First-principles data

Calculations on the ordered In0.75Ga0.25P0.25As0.75(11-20) surface (P3m1) (thickness t = 6.3 Å) with r2SCAN yield an electron affinity of 4.23 eV.
With r2SCAN-L, we obtain for ordered GaSe0.75S0.25 (C2/m) a computed band gap of 1.45 eV.
With HSE06, we obtain for an atomically thin sheet of As2Se3 an ionization potential of 5.75 eV.
With HSE06, we obtain for the Al2Si2O7(010) surface (P21/c) (thickness t = 4.7 Å) a computed smallest direct gap of 5.704 eV.
Calculations on Mo_V (6-fold site) in Nb-V compound NbV2 (P63/mmc) (x_Mo = 12.5%) with LDA (VWN) yield a density of states within about 0.4 eV of the Fermi level of 0.912 states/eV per atom.
With MS-PBEl, we obtain for the Ta-Ir compound TaIr (Pmma) a density of states within about 0.4 eV of the Fermi level of 0.751 states/eV per atom.
With HISS, we obtain for the (11-20) surface plane of MgZn2O3 (magnesium zinc oxide) (P-3m1) (thickness t = 7.5 Å) a computed smallest direct gap of 2.918 eV. Measurements on MgZn2O3 (alloy, P63mc) find a band gap of 3.99 eV (film, optical transmission).
With r2SCAN, we obtain for a neutral Li interstitial in SrGeN2 (P21/c) (32-atom cell) a net spin moment of the cell of 1 μB and a largest spin moment on one atom of 0.211 μB.
With PBEsol, we obtain for the Ta-Ti-Co-Al compound TaTiCo4Al10 (C2/m) a density of states within about 0.4 eV of the Fermi level of 0.628 states/eV per atom, a shear modulus (Hill average) of 65.28 GPa, a Young's modulus (Hill average) of 169.3 GPa, a highest zone-centre vibration of the computed cell of 441.1 cm⁻¹, a Poisson's ratio (Hill average) of 0.297 and a longitudinal speed of sound in a polycrystal of 6.397 km/s.
With LDA, we obtain for the Mn-Fe-Ni-Ga compound MnFe2Ni4Ga (Amm2) a density of states within about 0.4 eV of the Fermi level of 1.101 states/eV per atom, a spin polarisation near the Fermi level of -24.00 % and a largest spin moment on one atom of 2.752 μB.
With HSE06, we obtain for Yb2ZnS2Te2O14 (P-1) (remark: 4f levels left out) a computed gap between filled and empty levels of 5.918 eV.
Calculations on the (110) surface plane of Ti-Ta-Nb compound TiTa4Nb5 (P4/mmm) (thickness t = 9.3 Å) with r2SCAN+SOC yield a density of states within about 0.2 eV of the Fermi level of 1.397 states/eV per atom.
With r2SCAN, we obtain for V_Ge× (next to 3 Hf and 6 Pt) in HfPtGe (hafnium platinum germanide) (P31m) (27-atom supercell, elemental reference states) a defect formation energy of 0.59 eV.
Calculations on Hf_Ti in Ti2Ni3Si4 (titanium nickel silicide) (P21/c) (site fraction 1/8) with PBEsol yield a density of states within about 0.4 eV of the Fermi level of 0.459 states/eV per atom.
Calculations on CaSO4 (I41/a) with PBE0 yield a computed widest gap near the Fermi level of 8.959 eV and a computed gap between filled and empty levels of 8.959 eV.
Calculations on Ga_Al (site 1 of 2) in Nb-Mo-Al compound Nb12MoAl3 (Pmmm) (site fraction 1/6) with OFR2 yield a density of states within about 0.4 eV of the Fermi level of 1.003 states/eV per atom.
Calculations on the (001) surface plane of LiUN2 (lithium uranium nitride) (I41/amd) (thickness t = 5.5 Å) with HSE06 yield a largest spin moment on one atom of 0.878 μB.
Calculations on V_S× (site 6 of 8) in TaW2MoS8 (tantalum tungsten molybdenum sulfide) (P1) (24-site supercell) with HSE06+D3(BJ) (remark: doubtful: the average over energy may be far from the value at the Fermi level itself, and can even change the other way) yield a density of states within about 0.4 eV of the Fermi level of 0.075 states/eV per atom.
With HISS, we obtain for the ordered In0.5Ga0.25Al0.25Te(100) surface (I-42m) (thickness t = 8.3 Å) an ionization potential of 5.78 eV.
Calculations on Mo_In in chalcopyrite CuInTe2 (site fraction 1/8) with r2SCAN yield a lattice constant a of 6.213 Å, a lattice constant c of 12.42 Å, a mean distance from the doped site to its 4 nearest neighbours of 2.653 Å and a change in volume per atom of -1.224 %.
With HSE06, we obtain for V_Ti× (next to 6 Al, 6 Pd and 2 Ti) in Ti-Pd-Al compound Ti3Pd2Al2 (R-3m) (28-site supercell) a density of states within about 0.4 eV of the Fermi level of 0.348 states/eV per atom, a spin polarisation near the Fermi level of 15.99 %, a net spin moment of the cell of 14.26 μB and a largest spin moment on one atom of 1.322 μB.
Calculations on K3NbO2Se2 (Fmm2) with r2SCAN yield a hole mass (harmonic mean over directions) of 1.704 m_e, a shear modulus (Hill average) of 8.63 GPa, a Young's modulus (Hill average) of 21.81 GPa, a Poisson's ratio (Hill average) of 0.264, a longitudinal speed of sound in a polycrystal of 3.099 km/s and a transverse speed of sound in a polycrystal of 1.756 km/s.
With WC, we obtain for the (11-20) surface of CaYCu2Ge2 (P-3m1) (4.2 Å film) a work function of 2.94 eV.
With PBEsol+U, we obtain for the (010) surface plane of KMnF4 (potassium manganese fluoride) (P21/c) (thickness t = 11.5 Å) an electron affinity of 3.93 eV.